Simulation summary

Compound  Space group  Method  Volume [Å³ per atom]  experimental value
SrMg2BiSb  P3m1  r2SCAN+rVV10  30.8  -
monoclinic C₄H₉N  P2₁/c, monoclinic  r2SCAN+rVV10  7.4  volume = 8.26 Å³/atom (205 K, diffraction)
MgNi2In  P63/mmc  r2SCAN  15.0  -
rhombohedral YCo₂Ga  R3̄m, rhombohedral  r2SCAN  18.0  -
monoclinic Y₄ZnSe₂S  P2/m, monoclinic  r2SCAN  23.6  -
tetragonal Cs₄PuO₅  I4, tetragonal  r2SCAN+U  24.3  -
tetragonal CaCuSb₂  P4/nmm, tetragonal  r2SCAN  24.0  -
cubic MgTaRu₂  Fm3̄m, cubic  r2SCAN  15.0  -
cubic Sc₃PtN  Pm3̄m, cubic  r2SCAN  16.4  -
tetragonal SrAu₅Si₂Bi  P4/mmm, tetragonal  r2SCAN  23.8  -
tetragonal Ag₁₅InSn₄  P4/mmm, tetragonal  r2SCAN  18.8  -
HgSiPH  P3m1  r2SCAN+rVV10  20.7  -
monoclinic Tl₃Y₂CrSe₆  C2/m, monoclinic  r2SCAN+rVV10  26.7  -
rhombohedral Na₂ReCl₆  R3̄, rhombohedral  r2SCAN+rVV10  24.0  -
La8Co3Ag2  P2/m  r2SCAN  29.9  -
tetragonal ScNb₂Ni₉  P4/mmm, tetragonal  r2SCAN  12.2  -
triclinic C₁₀H₁₈N₈O₁₄U  P1̄, triclinic  r2SCAN+rVV10  10.0  -
trigonal K₃BrCl₂  P3̄m1, trigonal  r2SCAN+rVV10  31.8  -
Mg2Ni  Fddd  r2SCAN  16.7  Mg2Ni (P6222): volume = 17.25 Å³/atom (diffraction)
orthorhombic Sc₂Ru₃Al  Cmmm, orthorhombic  r2SCAN  15.3  -
monoclinic Rb₂MoSe₃  C2/m, monoclinic  r2SCAN+rVV10  34.0  -
monoclinic BaPb₂CdBr₈  P2/m, monoclinic  r2SCAN+rVV10  35.6  -
monoclinic LiPH₂Se₂  C2/m, monoclinic  r2SCAN+rVV10  18.1  -
monoclinic Mg₈PdAg₂  C2/m, monoclinic  r2SCAN  19.7  -
tetrataenite (FeNi)  -  r2SCAN  11.2  volume = 11.49 Å³/atom (diffraction)
rhombohedral Na₃Ca₃ReO₈  R3̄m, rhombohedral  r2SCAN  14.0  -
Ca2AgGe  P4/mmm  r2SCAN  24.2  -
K3AgU2S6  C2/m  r2SCAN+rVV10  25.5  -
hexagonal SrPtZn₄  P6̄m2, hexagonal  r2SCAN  18.3  -
orthorhombic YIrIn₄  Pmma, orthorhombic  r2SCAN  22.6  -
tetragonal Cr₃RuRh₄  I4/mmm, tetragonal  r2SCAN  13.6  -
CsGaBr4  Pnma  r2SCAN+rVV10  36.7  -